According to r2SCAN, cadmium incorporated on the ruthenium sublattice in L12 NbRu3 (Pm-3m) (1-in-24 replacement) has an electronic density of states near the Fermi level (within about 0.4 eV) of 0.996 states/eV per atom. According to PBEsol, cubic Ta7Mo (Im-3m) has an electronic density of states near the Fermi level (within about 0.4 eV) of 1.200 states/eV per atom. At the HSE06 level, Cr substituting for Fe in CaFeNiSi2 (I-4m2) (1 in 5) shows an electronic density of states near the Fermi level (within about 0.4 eV) of 0.343 states/eV per atom, a degree of spin polarisation around E_F of 12.46 %, a total magnetic moment per cell of 14.18 Bohr magnetons and a maximum site-projected spin moment of 3.333 Bohr magnetons. According to r2SCAN, a neutral Au vacancy (next to 8 Au, 1 Hf and 3 In) in HfAu6In (C2/m) (32-atom cell) has an electronic density of states near the Fermi level (within about 0.4 eV) of 0.263 states/eV per atom. At the HSE06+D3(BJ) level, tellurium incorporated on the phosphorus sublattice in rhombohedral AsP (R-3m) (1-in-26 replacement) shows an electronic density of states near the Fermi level (within about 0.4 eV) of 0.171 states/eV per atom. In the lab, Co2FeSi (Fm-3m) shows an ordered moment of 2.6 μB (L2_1 full Heusler, for Fe, 300 K, XMCD at L2). At the r²SCAN+rVV10 level, full-Heusler Co2FeSi shows an electronic density of states near the Fermi level (within about 0.4 eV) of 0.319 states/eV per atom, a degree of spin polarisation around E_F of -13.54 % and a maximum site-projected spin moment of 3.115 Bohr magnetons. At the PBEsol level, gallium incorporated on the aluminum sublattice (next to 6 Al, 2 Co, 2 Ir and 4 Ni) in orthorhombic IrCoNi4Al6 (Fmm2) (1-in-12 replacement) (remark: doubtful: it relaxed to a cell whose proportions differ from the given one's by over 8%) shows an electronic density of states near the Fermi level (within about 0.4 eV) of 0.492 states/eV per atom. At the SCAN level, a neutral O interstitial in NbSn5 (Pmma) (24-atom cell) shows an electronic density of states near the Fermi level (within about 0.4 eV) of 0.429 states/eV per atom. According to PBEsol, rhombohedral LaNiAl4Ge2 (R-3m) has an electronic density of states near the Fermi level (within about 0.4 eV) of 0.255 states/eV per atom. According to r2SCAN, tetragonal TiVO4 (I41md) has an electronic density of states near the Fermi level (within about 0.4 eV) of 0.283 states/eV per atom, a degree of spin polarisation around E_F of 99.85 %, a maximum site-projected spin moment of 1.054 Bohr magnetons and a mixing energy relative to VO2 and TiO2 in the Pnnm structure of 21.64 meV/atom. According to HSE03, O substituting for C in V4Au2CN (P-3m1) (1 in 4) has an electronic density of states near the Fermi level (within about 0.4 eV) of 0.513 states/eV per atom. At the PBEsol level, copper incorporated on the palladium sublattice in tetragonal BaPdGa6 (P4/mmm) (1-in-4 replacement) shows an electronic density of states near the Fermi level (within about 0.4 eV) of 0.305 states/eV per atom. According to PBEsol, a neutral Ag vacancy in TiCoAgAl (P4mm) (32-atom cell) has an electronic density of states near the Fermi level (within about 0.4 eV) of 0.856 states/eV per atom, a total magnetic moment per cell of 0.013 Bohr magnetons and a maximum site-projected spin moment of 0.382 Bohr magnetons. At the HSE06 level, a neutral As vacancy in Ti2NAs (P63/mmc) (32-atom cell) shows an electronic density of states near the Fermi level (within about 0.4 eV) of 0.321 states/eV per atom. According to r²SCAN+rVV10, iron incorporated on the nickel sublattice in monoclinic Sc3NiZn2 (C2/m) (1-in-4 replacement) has an electronic density of states near the Fermi level (within about 0.4 eV) of 0.649 states/eV per atom. According to HISS, Bi5Se8 (F-43m) has an electronic density of states near the Fermi level (within about 0.4 eV) of 0.219 states/eV per atom. According to PBEsol, Al substituting for Sn in fluorite-type PtSn2 (Fm-3m) (1 in 16) has an electronic density of states near the Fermi level (within about 0.4 eV) of 0.341 states/eV per atom. According to r2SCAN, neutral oxygen in an interstitial position in tetragonal MnGa4Al (I4/mcm) (supercell of 24 atoms) has an electronic density of states near the Fermi level (within about 0.4 eV) of 0.452 states/eV per atom, a degree of spin polarisation around E_F of -27.81 % and a maximum site-projected spin moment of 2.185 Bohr magnetons. According to HSE06, phosphorus incorporated on the oxygen sublattice (4-fold site) in rhombohedral PtAgBi2O6 (R3) (1-in-18 replacement) (remark: doubtful: the average over energy may be far from the value at the Fermi level itself, and can even change the other way) has an electronic density of states near the Fermi level (within about 0.4 eV) of 0.200 states/eV per atom. According to r2SCAN, Ti substituting for Nb in Hf2NbC3 (P-3m1) (1 in 4) has an electronic density of states near the Fermi level (within about 0.4 eV) of 0.218 states/eV per atom. According to PBEsol, monoclinic Al4Ir2CoNi (C2/m) has an electronic density of states near the Fermi level (within about 0.4 eV) of 0.337 states/eV per atom. At the HSEsol level, NaBaNb2O6 (P4/mmm) shows an electronic density of states near the Fermi level (within about 0.4 eV) of 0.152 states/eV per atom, a Hill-averaged shear modulus G_H of 115.1 GPa, a Hill-averaged Young's modulus of 291.6 GPa, a c11 of 356.0 GPa, a c12 of 168.0 GPa and a c13 of 101.5 GPa. At the SOGGA11 level, cesium incorporated on the barium sublattice in cubic BaCuSi (P213) (1-in-8 replacement) shows an electronic density of states near the Fermi level (within about 0.4 eV) of 0.539 states/eV per atom. At the TM level, trigonal CrFe3Sb4 (P-3m1) shows an electronic density of states near the Fermi level (within about 0.4 eV) of 1.058 states/eV per atom, a degree of spin polarisation around E_F of -41.31 % and a maximum site-projected spin moment of 3.017 Bohr magnetons. At the r2SCAN level, Au2Cu2Sn (I4mm) shows an electronic density of states near the Fermi level (within about 0.4 eV) of 0.282 states/eV per atom. According to LDA, a neutral rhodium self-interstitial in tetragonal ZrRhAl5 (P4/mmm) (supercell of 28 atoms) has an electronic density of states near the Fermi level (within about 0.4 eV) of 0.318 states/eV per atom. According to r²SCAN+SOC, orthorhombic ordered Ge2.5Si4.5C (Pmm2) has an electronic density of states near the Fermi level (within about 0.4 eV) of 0.032 states/eV per atom. According to GAM, copper incorporated on the palladium sublattice (8-fold site) in hexagonal BaPd5 (P6/mmm) (1-in-30 replacement) has an electronic density of states near the Fermi level (within about 0.4 eV) of 0.867 states/eV per atom. At the PBEsol+U level, neutral oxygen in an interstitial position in trigonal TiNiAl2 (P3m1) (supercell of 36 atoms) shows an electronic density of states near the Fermi level (within about 0.4 eV) of 0.609 states/eV per atom. At the OFR2 level, neutral boron in an interstitial position in orthorhombic Al5Ge (Cmmm) (supercell of 36 atoms) shows an electronic density of states near the Fermi level (within about 0.4 eV) of 0.385 states/eV per atom. According to r²SCAN+rVV10, a neutral silicon antisite on the iron site (site 3 of 6) in orthorhombic Fe14CoSi (Cmmm) (supercell of 32 atoms) has an electronic density of states near the Fermi level (within about 0.4 eV) of 0.515 states/eV per atom, a degree of spin polarisation around E_F of -31.12 %, a total magnetic moment per cell of 72.62 Bohr magnetons and a maximum site-projected spin moment of 2.772 Bohr magnetons. According to r²SCAN+SOC, tetragonal Sc2Ir5P2 (P4/mmm) has an electronic density of states near the Fermi level (within about 0.4 eV) of 0.349 states/eV per atom.